Calculated properties

With HSE06 hybrid DFT, we obtain for LaAgSb2 (space group P4/nmm) a theoretical band gap of 0.0 eV. Measurements on it find a band gap of 0 eV (a metal, no gap).

With r2SCAN meta-GGA, we obtain for NaCuZnF6 (space group R-3, no. 148) a density of 4.03 g/cm³, an energy above competing phases of 17 meV/atom and a cohesive energy of 3.58 eV/atom.

Calculations on LiMnSnO4 (space group Imma) with r2SCAN+U yield a density of 5.02 g/cm³ and an energy above competing phases of 39 meV/atom.

With r2SCAN+rVV10, we obtain for tetragonal RaAl<sub>2</sub>Te<sub>4</sub> (space group I422) a net moment of 0.0 μB/atom.

Calculations on orthorhombic RbMn<sub>4</sub>AsTe<sub>3</sub> (space group Cmcm) with r2SCAN+rVV10 yield a net moment of 0.0 μB/atom.

Calculations on trigonal LiCrVF<sub>6</sub> (space group P312) with r2SCAN meta-GGA yield a largest atomic moment of 2.60 μB, a magnetisation of 0.73 T and a lead of parallel spins over the best other order of 13 meV per magnetic atom.

With HSE06 hybrid DFT, we obtain for Mn2I3Br (space group P3m1) a narrowing of the HSE06 gap on aligning the spins of 0.03 eV and a HSE06 gap with parallel spins of 3.02 eV.

With r2SCAN+U, we obtain for Pr4Mn3GeO12 (space group P-1) an energy of formation of -2.9 eV/atom.

Calculations on perovskite barium zirconium sulfide (space group Pnma) with DFT (PBE) yield a net moment of 0.0 μB/atom.

Calculations on trigonal Rh<sub>3</sub>Be<sub>2</sub>Si (space group P-3m1) with r2SCAN meta-GGA yield a volume of 11 Å³/atom.

Calculations on orthorhombic Ca<sub>2</sub>ZrTe<sub>4</sub> (space group Cmmm) with r2SCAN+rVV10 yield a volume of 34 Å³/atom.

Calculations on orthorhombic K<sub>2</sub>CrSe<sub>2</sub> (space group Immm) (element: Cr) with r2SCAN+U+V yield a mean U by linear response in r2SCAN of 5.71 eV and a mean V to the ligands by linear response in r2SCAN of 0.24 eV.